[GGA-PBE] HfTi3Si4 (space group Pmn21), Pmn21 order with 40% unlike pairs: mean atomic volume = 15.5 Å^3/atom
[GGA-PBEsol] Pb4As2O (space group I4/mmm): mean atomic volume = 25.3 Å^3/atom
[MACE-MPA-0 (machine-learned potential)] β-lithium aluminide (space group Fd-3m), -1% (111) biaxial strain: mean atomic volume = 15.7 Å^3/atom
[GGA-PBE] ordered Hf0.25Zr0.75Si (space group Pmm2): mean atomic volume = 18.2 Å^3/atom
[WC] hexagonal diamond Si (space group P63/mmc): mean atomic volume = 20.2 Å^3/atom [experimental value: Si (Fd-3m): volume 20.02 Å³/atom (300 K, diffraction)]
[MACE-MPA-0 (machine-learned potential)] Fe2Pt3Ni3 (space group P4mm): mean atomic volume = 13.2 Å^3/atom
[LDA] ordered In0.25Ga0.75S (space group P3m1): mean atomic volume = 21.8 Å^3/atom
[PET-MAD-S 1.6 (machine-learned potential)] ScInGe (space group F-43m): mean atomic volume = 24.3 Å^3/atom
[GGA-PBEsol] FeCoPt2B2 (space group Fmm2): mean atomic volume = 10.6 Å^3/atom
[r²SCAN] Sr2NbSnO6 (space group Fm-3m): mean atomic volume = 13.4 Å^3/atom
[PET-OMAD-S (machine-learned potential)] HfZr5C3N3 (space group Cm): mean atomic volume = 12.2 Å^3/atom
[MACE-MPA-0 (machine-learned potential)] LaAl2NbO7 (space group Cmcm): mean atomic volume = 12.3 Å^3/atom
[GFN1-xTB (tight binding)] ordered Ga0.4Al0.6P (space group I-4m2), at a pressure of 4.5 GPa: mean atomic volume = 20.6 Å^3/atom
[WC] CuAl3 (space group Pm-3m): mean atomic volume = 14.7 Å^3/atom
[MACE-MPA-0 (machine-learned potential)] ordered Ge0.5Si1.5C3 (space group Cm) (remark: doubtful: this method may have relaxed the cell to another structure than the given one): mean atomic volume = 10.3 Å^3/atom
[GGA-PBE] GeSb2Se4 (space group I-4m2): mean atomic volume = 26.6 Å^3/atom
[GGA-PBE] LiSbTe2 (space group R-3m), -2% (0001) biaxial strain: mean atomic volume = 28.1 Å^3/atom
[PET-MAD-S 1.6 (machine-learned potential)] Cu6SeS5 (space group P3m1): mean atomic volume = 17.3 Å^3/atom
[PET-OMat-S (machine-learned potential)] CaTi2S4 (space group Imma): mean atomic volume = 21.5 Å^3/atom
[GGA-PBEsol] ordered TiIn0.25Al0.75 (space group Cmmm): mean atomic volume = 16.4 Å^3/atom
[GGA-PBE] dinickel boride (space group I4/mcm), -1% (110) biaxial strain: mean atomic volume = 8.7 Å^3/atom [experimental value: unstrained Ni2B (I4/mcm): volume 8.82 Å³/atom (diffraction)]
[GGA-PBE] CdBiS2Cl (space group Pnma), -3% (100) biaxial strain: mean atomic volume = 24.3 Å^3/atom [experimental value: unstrained CdBiS2Cl (Pnma): volume 23.76 Å³/atom (293 K, diffraction)]
[r2SCAN+rVV10] tetragonal tin monoxide, +1.5% (001) biaxial strain: mean atomic volume = 17.5 Å^3/atom [experimental value: unstrained SnO (P4/nmm): volume 18.13 Å³/atom (296 K, diffraction)]
[MACE-MPA-0 (machine-learned potential)] Na3MnCPO7 (space group P21/m), -0.8% uniaxial strain along [010]: mean atomic volume = 12.5 Å^3/atom [experimental value: unstrained Na3MnCPO7 (P21/m): volume 12.04 Å³/atom (diffraction)]
[GGA-PBE] LaYSc2O6 (space group R32), at 8 GPa: mean atomic volume = 12.5 Å^3/atom
[GGA-PBE] TaCo3 (space group R-3m), +3% uniaxial deformation along [0001]: mean atomic volume = 12.2 Å^3/atom [experimental value: unstrained TaCo3 (R-3m): volume 12.21 Å³/atom (diffraction)]
[GFN1-xTB (tight binding)] ordered Ge0.625Si0.375 (space group Pmm2), +0.75% uniaxial deformation along [100]: mean atomic volume = 23.5 Å^3/atom
[GGA-PBE] Zr2HfC3 (space group P-3m1): mean atomic volume = 12.9 Å^3/atom
[PBE+D3(BJ)] AgH4GaO4 (space group P2/m), at a pressure of 3 GPa: mean atomic volume = 8.5 Å^3/atom
[LDA] wurtzite CdSe (space group P63mc), +3% uniaxial strain along [11-20]: mean atomic volume = 27.5 Å^3/atom [experimental value: unstrained CdSe (P63mc): volume 28.05 Å³/atom (diffraction)]
[GGA-PBEsol] BaPbHf2O6 (space group P4/mmm): mean atomic volume = 14.1 Å^3/atom
[GGA-PBEsol] L10 TiGa (space group P4/mmm), +1.6% (001) biaxial strain: mean atomic volume = 15.3 Å^3/atom